{"formula": "NiSi2", "sg": "Fm-3m", "case": "at 8 GPa", "experiment": "NiSi2 (Fm-3m) at ambient pressure: volume = 13.17 Å³/atom (diffraction)", "xc": "LDA", "atomic volume [Å^3/atom]": 12.3}
{"formula": "Ti", "sg": "P6/mmm", "experiment": "Ti (P63/mmc): volume = 17.64 Å³/atom (diffraction)", "xc": "EAM (force field)", "atomic volume [Å^3/atom]": 18.1}
{"formula": "HfMoN2", "sg": "P-6m2", "xc": "LDA", "atomic volume [Å^3/atom]": 10.4}
{"formula": "NaCl-type CaS", "experiment": "volume = 23.03 Å³/atom (diffraction)", "xc": "PBEsol", "atomic volume [Å^3/atom]": 22.3}
{"formula": "rock-salt TaC", "sg": "Fm-3m", "experiment": "volume = 11.04 Å³/atom (diffraction)", "xc": "PBEsol", "atomic volume [Å^3/atom]": 11.0}
{"formula": "rock-salt AgBr", "experiment": "volume = 24.04 Å³/atom (diffraction)", "xc": "PBE", "atomic volume [Å^3/atom]": 24.9}
{"formula": "CdHg3S4", "sg": "P-43m", "xc": "Stillinger-Weber (force field)", "atomic volume [Å^3/atom]": 25.1}
{"formula": "antifluorite Rb2Se", "sg": "Fm-3m", "case": "-0.75% biaxial strain in the (001) plane", "experiment": "unstrained Rb2Se (Fm-3m): volume = 42.97 Å³/atom (diffraction)", "xc": "r²SCAN", "atomic volume [Å^3/atom]": 43.1}
{"formula": "CuAu-ordered InGaSb2", "xc": "r²SCAN", "atomic volume [Å^3/atom]": 32.0}
{"formula": "ZnO", "sg": "F-43m", "experiment": "ZnO (P63mc): volume = 11.80 Å³/atom (diffraction)", "xc": "PBE", "atomic volume [Å^3/atom]": 12.4}
{"formula": "ZnTe", "sg": "F-43m", "case": "-1% biaxial strain in the (110) plane", "experiment": "unstrained ZnTe (F-43m): volume = 28.22 Å³/atom (diffraction)", "xc": "PBEsol+D3(BJ)", "atomic volume [Å^3/atom]": 26.5}
{"formula": "NaCl-type BaS", "case": "+2.4% biaxial strain in the (001) plane", "experiment": "unstrained BaS (Fm-3m): volume = 32.58 Å³/atom (diffraction)", "xc": "PBE+D3(BJ)", "atomic volume [Å^3/atom]": 33.8}
{"formula": "gamma-TiAl", "sg": "P4/mmm", "case": "at 8 GPa", "xc": "PET-OMAD-S (machine-learned potential)", "atomic volume [Å^3/atom]": 14.8}
{"formula": "Sr6SnPbO2", "sg": "Fm-3m", "xc": "PBE", "atomic volume [Å^3/atom]": 27.9}
{"formula": "TiTaAl2", "sg": "P4/mmm", "xc": "LDA", "atomic volume [Å^3/atom]": 15.7}
{"formula": "LaZn", "sg": "Pm-3m", "experiment": "volume = 26.37 Å³/atom (diffraction)", "xc": "PET-OMAD-S (machine-learned potential)", "atomic volume [Å^3/atom]": 24.9}
{"formula": "CdCS3", "sg": "R-3c", "xc": "PBEsol", "atomic volume [Å^3/atom]": 19.6}
{"formula": "rock-salt SrS", "sg": "Fm-3m", "experiment": "volume = 27.27 Å³/atom (diffraction)", "xc": "optB86b-vdW", "atomic volume [Å^3/atom]": 27.1}
{"formula": "SrRh2Ge2", "sg": "I4/mmm", "xc": "r2SCAN+rVV10", "atomic volume [Å^3/atom]": 18.9}
{"formula": "WC-type MoP", "experiment": "volume = 14.35 Å³/atom (diffraction)", "xc": "r²SCAN", "atomic volume [Å^3/atom]": 14.4}
{"formula": "cubic Rb2Te", "case": "-1% uniaxial strain along [001]", "xc": "r²SCAN", "atomic volume [Å^3/atom]": 52.0}
{"formula": "HfNiGe", "sg": "F-43m", "case": "-1.2% biaxial strain in the (001) plane", "xc": "PET-OMat-S (machine-learned potential)", "atomic volume [Å^3/atom]": 16.4}
{"formula": "PbF2", "sg": "Fm-3m", "experiment": "volume = 18.02 Å³/atom (diffraction)", "xc": "optB88-vdW", "atomic volume [Å^3/atom]": 17.9}
{"formula": "delafossite CuGaO2", "sg": "R-3m", "case": "at 15 GPa", "experiment": "CuGaO2 (R-3m) at ambient pressure: volume = 11.32 Å³/atom (diffraction)", "xc": "LDA", "atomic volume [Å^3/atom]": 10.0}
{"formula": "Nb3CN2", "sg": "I4/mmm", "xc": "rev-vdW-DF2", "atomic volume [Å^3/atom]": 10.9}
{"formula": "D022 TaGa3", "experiment": "volume = 16.05 Å³/atom (diffraction)", "xc": "PBEsol", "atomic volume [Å^3/atom]": 15.4}
{"formula": "α-MgH2", "case": "-0.5% uniaxial strain along [110]", "experiment": "unstrained MgH2 (P42/mnm): volume = 10.27 Å³/atom (diffraction)", "xc": "PET-OMAD-S (machine-learned potential)", "atomic volume [Å^3/atom]": 10.0}
{"formula": "TaMo", "sg": "P4/nmm", "xc": "PBE", "atomic volume [Å^3/atom]": 17.0}
{"formula": "C15 CaPd2", "sg": "Fd-3m", "xc": "PBE", "atomic volume [Å^3/atom]": 19.2}
{"formula": "β-cristobalite SiO2", "sg": "I-42d", "experiment": "SiO2 (P3221): volume = 13.03 Å³/atom (diffraction)", "xc": "Vashishta (force field)", "atomic volume [Å^3/atom]": 14.5}
{"formula": "CsCl-type MgAg", "experiment": "volume = 18.00 Å³/atom (diffraction)", "xc": "PET-OMAD-S (machine-learned potential)", "atomic volume [Å^3/atom]": 17.6}
{"formula": "antifluorite Na2Se", "sg": "Fm-3m", "case": "+1.5% uniaxial strain along [001]", "experiment": "unstrained Na2Se (Fm-3m): volume = 26.31 Å³/atom (diffraction)", "xc": "LDA", "atomic volume [Å^3/atom]": 24.6}